| compound | symmetry | functional | remark | result | experiment |
|---|---|---|---|---|---|
| CuInUS3 | Cmcm | r2SCAN+rVV10 | the magnetic order is undecided | site magnetic moment (max.) 1.92 Bohr magnetons; saturation magnetic polarisation J_s 0.17 T; magnetic energy difference ΔE = E_other − E_FM (lowest-energy other order) -12 meV per magnetic atom | - |
| Cu₃Lu₂O₇ | Pnnm | r2SCAN | the magnetic order is undecided | site magnetic moment (max.) 0.68 Bohr magnetons; saturation magnetic polarisation J_s 0.09 T; magnitude of the spin polarisation P at the Fermi energy 55 %; magnetic energy difference ΔE = E_other − E_FM (lowest-energy other order) 0.0 meV per magnetic atom | - |
| TlSr2MoReTcO12 | C2/c | r2SCAN | - | site magnetic moment (max.) 0.42 Bohr magnetons; saturation magnetic polarisation J_s 0.00 T; magnetic energy difference ΔE = E_other − E_FM (lowest-energy other order) -6 meV per magnetic atom | - |
| FeMgGe₂ | Pbam | r2SCAN | - | site magnetic moment (max.) 2.45 Bohr magnetons; saturation magnetic polarisation J_s 0.00 T; magnitude of the spin polarisation P at the Fermi energy 0.00 %; magnetic energy difference ΔE = E_other − E_FM (lowest-energy other order) -52 meV per magnetic atom | - |
| Ti₂Gd₂O₅Se₂ | I4/mmm | r2SCAN | - | site magnetic moment (max.) 6.91 Bohr magnetons; saturation magnetic polarisation J_s 0.00 T; magnetic energy difference ΔE = E_other − E_FM (lowest-energy other order) -3 meV per magnetic atom | - |
| Fe5Pt3 | Cmmm | r2SCAN | - | site magnetic moment (max.) 3.22 Bohr magnetons; saturation magnetic polarisation J_s 1.77 T; magnitude of the spin polarisation P at the Fermi energy 54 %; magnetic energy difference ΔE = E_other − E_FM (lowest-energy other order) 91 meV per magnetic atom | - |
| KMo₂P₃O₁₂ | Pbcn | r2SCAN+U | the magnetic order is undecided | site magnetic moment (max.) 1.09 Bohr magnetons; saturation magnetic polarisation J_s 0.00 T; magnetic energy difference ΔE = E_other − E_FM (lowest-energy other order) 0.0 meV per magnetic atom | - |
| Co₉LaSi₄ | I4/mcm | r2SCAN | - | site magnetic moment (max.) 1.66 Bohr magnetons; saturation magnetic polarisation J_s 0.68 T; magnitude of the spin polarisation P at the Fermi energy 45 %; magnetic energy difference ΔE = E_other − E_FM (lowest-energy other order) 21 meV per magnetic atom | - |
| Ag8Ru8O27 | R3m | r2SCAN | - | site magnetic moment (max.) 1.28 Bohr magnetons; saturation magnetic polarisation J_s 0.27 T; magnitude of the spin polarisation P at the Fermi energy 85 %; magnetic energy difference ΔE = E_other − E_FM (lowest-energy other order) -17 meV per magnetic atom | - |
| Ti₁₆Fe₁₂Ca₃GeO₄₈ | Cm | r2SCAN+U | the magnetic order is undecided | site magnetic moment (max.) 3.44 Bohr magnetons; saturation magnetic polarisation J_s 0.67 T; magnetic energy difference ΔE = E_other − E_FM (lowest-energy other order) 0.0 meV per magnetic atom | - |
| MoTaSn₄Ti₁₄O₄₀ | P1̄ | r2SCAN | - | site magnetic moment (max.) 1.40 Bohr magnetons; saturation magnetic polarisation J_s 0.00 T; magnetic energy difference ΔE = E_other − E_FM (lowest-energy other order) -7 meV per magnetic atom | - |
| V₂CdO₅ | Cmcm | r2SCAN | - | site magnetic moment (max.) 0.70 Bohr magnetons; saturation magnetic polarisation J_s 0.00 T; magnetic energy difference ΔE = E_other − E_FM (lowest-energy other order) -5 meV per magnetic atom | - |
| FeZrSb | F4̄3m | r2SCAN | - | site magnetic moment (max.) 1.66 Bohr magnetons; saturation magnetic polarisation J_s 0.20 T; magnitude of the spin polarisation P at the Fermi energy 99 %; magnetic energy difference ΔE = E_other − E_FM (lowest-energy other order) 12 meV per magnetic atom | - |
| Co2Ni8Pt5 | C2/m | r2SCAN | - | site magnetic moment (max.) 2.09 Bohr magnetons; saturation magnetic polarisation J_s 0.75 T; magnitude of the spin polarisation P at the Fermi energy 66 %; magnetic energy difference ΔE = E_other − E_FM (lowest-energy other order) 19 meV per magnetic atom | - |
| Ga₂Pt₄Cr | P2/m | r2SCAN | - | site magnetic moment (max.) 3.25 Bohr magnetons; saturation magnetic polarisation J_s 0.00 T; magnitude of the spin polarisation P at the Fermi energy 0.00 %; magnetic energy difference ΔE = E_other − E_FM (lowest-energy other order) -149 meV per magnetic atom | - |
| Ga₂Mn₃C | P4₁32 | r2SCAN | - | site magnetic moment (max.) 2.76 Bohr magnetons; saturation magnetic polarisation J_s 0.00 T; magnitude of the spin polarisation P at the Fermi energy 0.00 %; magnetic energy difference ΔE = E_other − E_FM (lowest-energy other order) -35 meV per magnetic atom | - |
| AlVMn₂ | Fm3̄m | r2SCAN | - | site magnetic moment (max.) 3.29 Bohr magnetons; saturation magnetic polarisation J_s 0.88 T; magnitude of the spin polarisation P at the Fermi energy 12 % | ordered moment = 1.5 μB (for Mn, give or take 0.3, by neutron diffraction), saturation moment per atom = 0.475 μB (4.2 K, magnetisation) |
| Hg₃Rh₅Fe₂Mn₂ | Pmmm | r2SCAN | the magnetic order is undecided | site magnetic moment (max.) 3.78 Bohr magnetons; saturation magnetic polarisation J_s 1.08 T; magnitude of the spin polarisation P at the Fermi energy 41 %; magnetic energy difference ΔE = E_other − E_FM (lowest-energy other order) 2 meV per magnetic atom | - |
| Ni₆Bi₄O₁₉ | I23 | r2SCAN | - | site magnetic moment (max.) 0.27 Bohr magnetons; saturation magnetic polarisation J_s 0.07 T; magnitude of the spin polarisation P at the Fermi energy 61 %; magnetic energy difference ΔE = E_other − E_FM (lowest-energy other order) 20 meV per magnetic atom | - |
| TlUO3 | Pm-3m | r2SCAN | - | site magnetic moment (max.) 0.92 Bohr magnetons; saturation magnetic polarisation J_s 0.00 T; magnetic energy difference ΔE = E_other − E_FM (lowest-energy other order) -14 meV per magnetic atom | - |
| Ni6Sc2O9 | P-31m | HSE06 | - | site magnetic moment (max.) 1.68 Bohr magnetons; saturation magnetic polarisation J_s 0.00 T; magnetic energy difference ΔE = E_other − E_FM (lowest-energy other order) -52 meV per magnetic atom | - |
| CrCoO₃ | R3c | r2SCAN | - | site magnetic moment (max.) 2.35 Bohr magnetons; saturation magnetic polarisation J_s 0.77 T; magnetic energy difference ΔE = E_other − E_FM (lowest-energy other order) 17 meV per magnetic atom | - |
| Hf₄U₂NaP₇ | P6̄m2 | r2SCAN | the magnetic order is undecided | site magnetic moment (max.) 2.07 Bohr magnetons; saturation magnetic polarisation J_s 0.00 T; magnitude of the spin polarisation P at the Fermi energy 0.00 %; magnetic energy difference ΔE = E_other − E_FM (lowest-energy other order) -1.9 meV per magnetic atom | - |
| Sn₁₆RhSr₃₂ | I4mm | r2SCAN | the magnetic order is undecided | site magnetic moment (max.) 0.38 Bohr magnetons; saturation magnetic polarisation J_s 0.01 T | - |